Simulation summary

With DFT (r2SCAN), we obtain for PbGeCO (No. 156) an energy of formation of 0.4 eV/atom. With DFT (PBE), we obtain for TaBi2SbO10 (No. 99) (under 4.5 GPa pressure) a density of states within about 0.4 eV of the Fermi level of 0.186 states/eV per atom. Calculations on Pd2SeTe (No. 187) ((11-20) in-plane biaxial strain of +1%) with DFT (PBE) yield a volume of 21 Å³/atom. Calculations on TiSiO4 (No. 3) (-3% [001] uniaxial strain) with DFT (PBEsol) yield a calculated band gap of 4.0 eV. With r²SCAN+rVV10, we obtain for Ru (Im-3m) a calculated band gap of 0.0 eV. Experimentally, Ru (hexagonal, P63/mmc) has a band gap of 0 eV (a metal, no gap). Calculations on InGaNAs (Pmm2) (-3% biaxial strain in the (100) plane, other dimensions held) with DFT-LDA yield a density of states within about 0.2 eV of the Fermi level of 0.196 states/eV per atom and a mean Fermi velocity of 4.406 10⁵ m/s. Calculations on Ta3Si3C4Ge2 (No. 156) (under 20 GPa pressure) with DFT (PBEsol) yield a density of states within about 0.4 eV of the Fermi level of 0.370 states/eV per atom. With PET-MAD-S 1.6 (machine-learned potential), we obtain for WTiCAl (R3m) an elastic constant C44 of 85.25 GPa, a Poisson's ratio (Hill average) of 0.245, a longitudinal speed of sound in a polycrystal of 5.737 km/s, a transverse speed of sound in a polycrystal of 3.332 km/s and an elastic Debye temperature of 463.2 K. Calculations on InGaAl2N4 (No. 156) with DFT (PBEsol) yield an energy of formation of -0.8 eV/atom. Calculations on Ag2NiSn (No. 6) with PET-OMat-S (machine-learned potential) yield a bulk modulus of 83 GPa. Calculations on NaLuZr2O6 (No. 225) with MACE-MPA-0 (machine-learned potential) (remark: without LO-TO splitting) yield a top optical phonon of 880 cm-1. Calculations on Ge5Si7 (No. 156) with DFT (PBE) yield a calculated smallest direct gap of 0.443 eV. Calculations on KLaZr2O6 (I-42m) (+1.2% biaxial strain in the (001) plane) with r²SCAN+rVV10 yield a mean electron mass of 1.67 m_e. Calculations on Mo2S3Se (No. 156) (+1.2% [11-20]/[0001] shear strain) with GFN1-xTB (tight binding) (remark: doubtful: it relaxed to a cell whose proportions differ from the given one's by over 8%) yield a mean electron mass of 0.81 m_e. With DFT-LDA, we obtain for Pd ((001) in-plane biaxial strain of +2%) a density of states within about 0.2 eV of the Fermi level of 2.094 states/eV per atom and a mean Fermi velocity of 3.003 10⁵ m/s. With MACE-MPA-0 (machine-learned potential), we obtain for V6FeAu (No. 200) (+1.2% [110]/[001] shear strain) an energy relative to the unstrained cell of 0.342 meV/atom and a shear stress of 0.680 GPa. Calculations on a sheet of WS2 (+0.75% biaxial strain in its plane) with hybrid DFT (HSE06) (remark: doubtful: the step to a band edge, which was taken from another method's bands, may not hold here) yield an electron affinity of 3.9 eV. With DFT (PBEsol), we obtain for ScIn3O6 (No. 146) ((0001) in-plane biaxial strain of +0.8%) a calculated band gap of 1.9 eV. Calculations on AgCu4PdSn2 (R3m) with DFT (PBE) (remark: doubtful: it includes the strain energy of another functional's geometry) yield an energy of formation of 0.0 eV/atom. Calculations on Heusler Ni2MgIn (Fm-3m) with DFT (r2SCAN) yield a density of states within about 0.2 eV of the Fermi level of 0.574 states/eV per atom and a mean Fermi velocity of 5.923 10⁵ m/s. Calculations on SiGe (No. 156) ((0001) in-plane biaxial strain of +1%) with DFT (PBEsol) yield a volume of 22 Å³/atom. With MACE-MPA-0 (machine-learned potential), we obtain for IrCu3Al8 (No. 5) a bulk modulus of 123 GPa. With PET-OMAD-S (machine-learned potential), we obtain for CaHfAu8Sb4 (No. 12) a volume of 21 Å³/atom. Calculations on ZrPtAs2Cl2 (No. 10) with DFT (r2SCAN) yield a volume of 22 Å³/atom. With PBE+U, we obtain for GdCoPd12 (Fm-3c) a lattice constant a of 12.41 Å. With DFT (PBEsol), we obtain for TaWCo3Cu (R3m) (+1% biaxial strain in the (0001) plane) a density of states within about 0.2 eV of the Fermi level of 1.285 states/eV per atom. Calculations on SrSc2HfO6 (No. 123) with mBJ yield a mean electron mass of 0.86 m_e. With B3LYP, we obtain for beta-HGaO2 a calculated smallest direct gap of 5.567 eV. In the lab, HGaO2 (α, orthorhombic, Pnma) shows an optical gap of 5.27 eV (direct allowed, sol-gel film on quartz annealed at 300 C, UV-VIS absorption). With DFT (PBE), we obtain for CaMnSnO4 (No. 74) (+1% [100] uniaxial strain) (remark: doubtful) a density of states within about 0.4 eV of the Fermi level of 0.089 states/eV per atom and a spin polarisation near the Fermi level of 60.76 %. With r²SCAN+rVV10, we obtain for In8WSSe6 (No. 156) (under 1.5 GPa pressure) a change in volume of -3.967 %. With DFT (PBE), we obtain for zircon-type LuVO4 (I41/amd) (+4.5% uniaxial strain along [001], other dimensions held) (remark: without LO-TO splitting) a top optical phonon of 850 cm-1. In experiments on unstrained LuVO4 (I41/amd), the highest zone-centre phonon is 901 cm⁻¹ (Raman). With DFT (PBE), we obtain for YIn3 (Pm-3m) (at 10 GPa) a density of states within about 0.2 eV of the Fermi level of 0.440 states/eV per atom.